HfFeSb in F-43m, no. 216, compare: mixture by PBEsol => V_PBEsol 18.41 Å^3/atom, PBEsol formation enthalpy ΔHf at 0 K -0.413 eV per atom, largest atomic magnetic moment calculated with the PBEsol functional 0.96 Bohr magnetons
Na2As7Te12 in C2/m, no. 12, compare: mixture by PBEsol => V_PBEsol 27.03 Å^3/atom, PBEsol formation enthalpy ΔHf at 0 K -0.106 eV per atom
HfGe in Fm-3m, no. 225, compare: mixture by PBEsol => V_PBEsol 19.35 Å^3/atom, PBEsol formation enthalpy ΔHf at 0 K -0.646 eV per atom
Mg2Ni3Cu in R-3m, no. 166, compare: elements by PBEsol => V_PBEsol 12.98 Å^3/atom, PBEsol formation enthalpy ΔHf at 0 K -0.172 eV per atom
MgZrAs2 in P63mc, no. 186, compare: mixture by PBEsol => V_PBEsol 20.33 Å^3/atom, PBEsol formation enthalpy ΔHf at 0 K -0.850 eV per atom
La5Si4 in P6/mmm, no. 191, compare: mixture by PBEsol => V_PBEsol 25.79 Å^3/atom, PBEsol formation enthalpy ΔHf at 0 K -0.704 eV per atom, largest atomic magnetic moment calculated with the PBEsol functional 0.00 Bohr magnetons [measured: La5Si4 (P41212): volume = 27.78 Å³/atom (diffraction)]
Cs4Zr12C9O6 in P-3, compare: mixture by PBEsol => V_PBEsol 25.39 Å^3/atom, PBEsol formation enthalpy ΔHf at 0 K -1.536 eV per atom
PbCu15Zn8GaSn7S32 in P1, no. 1, compare: mixture by PBEsol => V_PBEsol 19.68 Å^3/atom, PBEsol formation enthalpy ΔHf at 0 K -0.476 eV per atom
PbB2O4 in Pbcn, compare: mixture by PBEsol => V_PBEsol 12.54 Å^3/atom, PBEsol formation enthalpy ΔHf at 0 K -2.114 eV per atom [measured: PbB2O4 (phase not stated): formation enthalpy = -1550 kJ/mol, or -2.295 eV/atom]
Hf2AlN MAX phase, compare: mixture by PBEsol => V_PBEsol 15.41 Å^3/atom, PBEsol formation enthalpy ΔHf at 0 K -1.164 eV per atom
TaMo7Ge4Si12 in P4/mmm, no. 123, compare: mixture by PBEsol => V_PBEsol 13.78 Å^3/atom, PBEsol formation enthalpy ΔHf at 0 K -0.504 eV per atom
Fe2TiAl in Fm-3m, compare: mixture by PBEsol => V_PBEsol 11.93 Å^3/atom, PBEsol formation enthalpy ΔHf at 0 K -0.474 eV per atom, largest atomic magnetic moment calculated with the PBEsol functional 0.57 Bohr magnetons
TiMoAl2Si2 in F222, no. 22, compare: mixture by PBEsol => V_PBEsol 14.48 Å^3/atom, PBEsol formation enthalpy ΔHf at 0 K -0.446 eV per atom
Th2O3Te in P4/nmm, compare: mixture by PBEsol => V_PBEsol 17.71 Å^3/atom, PBEsol formation enthalpy ΔHf at 0 K -3.304 eV per atom
Mo20FeSi42 in P2, no. 3, compare: mixture by PBEsol => V_PBEsol 13.17 Å^3/atom, PBEsol formation enthalpy ΔHf at 0 K -0.555 eV per atom, largest atomic magnetic moment calculated with the PBEsol functional 1.29 Bohr magnetons
K2Ba5F12 in R-3m, no. 166, compare: mixture by PBEsol => V_PBEsol 19.93 Å^3/atom, PBEsol formation enthalpy ΔHf at 0 K -3.633 eV per atom
Lu2Hf2N in P-3m1, no. 164, compare: mixture by PBEsol => V_PBEsol 19.51 Å^3/atom, PBEsol formation enthalpy ΔHf at 0 K -0.707 eV per atom, largest atomic magnetic moment calculated with the PBEsol functional 0.00 Bohr magnetons
MgGe(BO3)2 in R-3, no. 148, compare: mixture by PBEsol => V_PBEsol 8.75 Å^3/atom, PBEsol formation enthalpy ΔHf at 0 K -2.353 eV per atom
BaSc4Ru2Sn in Cmcm, no. 63, compare: mixture by PBEsol => V_PBEsol 22.99 Å^3/atom, PBEsol formation enthalpy ΔHf at 0 K -0.555 eV per atom
Sc16Ge11Te in P-4, no. 81, compare: mixture by PBEsol => V_PBEsol 19.72 Å^3/atom, PBEsol formation enthalpy ΔHf at 0 K -0.903 eV per atom, largest atomic magnetic moment calculated with the PBEsol functional 0.00 Bohr magnetons
LiLaAg15Ga8Al7Se32 in P2, no. 3, compare: mixture by PBEsol => V_PBEsol 24.47 Å^3/atom, PBEsol formation enthalpy ΔHf at 0 K -0.543 eV per atom
Sc4Ti15WN20 in P4/m, no. 83, compare: mixture by PBEsol => V_PBEsol 9.63 Å^3/atom, PBEsol formation enthalpy ΔHf at 0 K -1.855 eV per atom
Nb2O5 in Pnma, no. 62, compare: structure by PBEsol => V_PBEsol 13.98 Å^3/atom, PBEsol formation enthalpy ΔHf at 0 K -2.671 eV per atom [measured: Nb2O5 (C2/c): volume = 11.91 Å³/atom (diffraction); Nb2O5 (phase not stated): formation enthalpy = -463.2 kcal/mol, or -2.869 eV/atom (298 K)]
NiZr8As4Te8 in R-3m, compare: mixture by PBEsol => V_PBEsol 23.38 Å^3/atom, PBEsol formation enthalpy ΔHf at 0 K -0.993 eV per atom, largest atomic magnetic moment calculated with the PBEsol functional 0.00 Bohr magnetons
Ti2C in P-3m1, compare: mixture by PBEsol => V_PBEsol 12.95 Å^3/atom, PBEsol formation enthalpy ΔHf at 0 K -0.652 eV per atom
ScCo2As in Fm-3m, no. 225, compare: mixture by PBEsol => V_PBEsol 12.75 Å^3/atom, PBEsol formation enthalpy ΔHf at 0 K -0.452 eV per atom, largest atomic magnetic moment calculated with the PBEsol functional 1.05 Bohr magnetons